First-principles data

(100)-oriented Co1 Ni1 Pd1 Si6 surface (space group Imm2, orthorhombic), 5.7 Å film; DFT-PBEsol; surface energy 1.54 J/m2
CdAsP (space group I212121); PET-OMat-S+D3(BJ) (machine-learned potential); bulk modulus 42 GPa
(001)-oriented NaCl-type calcium selenide surface, 8.8 Å film; DFT-PBEsol; electron affinity 2.66 eV [expt.: CaSe (Fm-3m): electron affinity 2.32 eV (temperature dependence of conductivity and thermionic emission)]
(100)-oriented monoclinic aluminum niobate surface, 5.8 Å film; vdW-DF-cx; theoretical band gap 3.57 eV
ordered Al0.25In0.75Sb0.75As0.25 (space group R3m, rhombohedral); MACE-MPA-0 (machine-learned potential); volume 32.8 Å³/atom
ZrTaAlC (space group P-3m1); DFT-PBE; lattice constant a 3.208 Å; lattice constant c 14.24 Å
ordered HfS0.5Se0.5Te (space group P3m1, trigonal), P on the S site (P_S), 1 in 4; optB88-vdW (remark: doubtful: the average over energy may be far from the value at the Fermi level itself, and can even change the other way); density of states within about 0.4 eV of the Fermi level 0.373 states/eV per atom
(110)-oriented potassium iodide surface (space group Pm-3m, cubic), 6.1 Å film; PET-MAD-S 1.6+D3(BJ) (machine-learned potential); surface energy 0.23 J/m2 [expt.: KI (Fm-3m): surface energy 0.139 J/m² ((001) face, extrapolated to 0 K, cleavage or contact angle)]
N2 Ta1 V1 (space group P-6, hexagonal), Sb on the Ta site (Sb_Ta) (site 2 of 3), 11.1% Sb; DFT-PBEsol; lattice constant a 5.057 Å; lattice constant c 5.702 Å; mean distance from the doped site to its 6 nearest neighbours 2.316 Å; change in volume per atom 1.900 %
Mo3WS8, sheet; DFT (LDA); electron affinity 4.26 eV
GeSi2O6 (space group C2), neutral Li interstitial, 36-atom cell; PBEsol+D3(BJ); theoretical widest gap near the Fermi level 3.154 eV; theoretical gap between filled and empty levels 0.000 eV
(10-10)-oriented ordered Ge0.75Si0.25 surface (space group P63mc, hexagonal), 13.6 Å film, hydrogen-capped; HSE06@PBE; theoretical band gap 1.32 eV